Calculated properties

We ran DFT (PBEsol) on ordered Ru₃Al₂.₅Ga₁.₅ [Pm] (in the unit cell of Co₆Al₅Ga₃) and found that its electronic density of states near the Fermi level (within about 0.4 eV) is 0.457 states/eV per atom.

When KLiCdO₂ [C2/m] is calculated with r²SCAN50+SOC, the cell volume per atom is 14.8 Å³/atom.

When Ru₃Ni [Pmm2] ((001) biaxial strain, ε = -1.5%) is calculated with vdW-DF-cx, the computed electronic band gap is 0.00 eV.

We ran DFT-LDA on FePt₃ [I4/mmm] and found that its E_form is -0.12 eV/atom. As measured, FePt3 (Pm-3m) has a formation enthalpy of -82.78 kJ/mol (high-temperature direct synthesis calorimetry).

We ran PET-OMat-S (machine-learned potential) on ZrW2NbC4 [C2/m] (+2.4% biaxial strain in the (001) plane) and found that its cell volume per atom is 11.6 Å³/atom.

We ran DFT (PBEsol) on strontium pyroniobate (Sr₂Nb₂O₇) [Cmc2₁] (uniaxial [100] strain of -1%) and found that its computed electronic band gap is 2.70 eV. When unstrained Sr2Nb2O7 (layered perovskite, Cmc21) is measured, the band gap is 3.87 eV (powder, UV-vis diffuse reflectance spectroscopy).

We ran DFT (PBEsol) on La₂CrRu₃P₄ [P4̄m2] and found that its unit-cell edge length a is 4.153 Å, its length of lattice vector c is 9.558 Å, its theoretical density is 7.626 g cm⁻³ and its avg. NN distance r_NN is 2.523 Å.

We ran hybrid DFT (HSE06) on Ba₂MgSeO₆ [Fm3̄m] ((001) biaxial strain, ε = +2.4%) and found that its computed electronic band gap is 2.43 eV.

When MnCo₅Ga₆ [Cmmm] is calculated with DFT (r2SCAN), the magnetic moment per atom is 0.55 μ_B/atom.

We ran DFT (r2SCAN) on La₄Pt₃Zn [Pmm2] and found that its computed electronic band gap is 0.00 eV.

When COTe [R3m] is calculated with PBEsol+D3(BJ), the cell volume per atom is 24.0 Å³/atom.

When PtAgF6 [R-3] (+1% uniaxial strain along [1-100]) is calculated with DFT (PBEsol), the computed electronic band gap is 0.00 eV.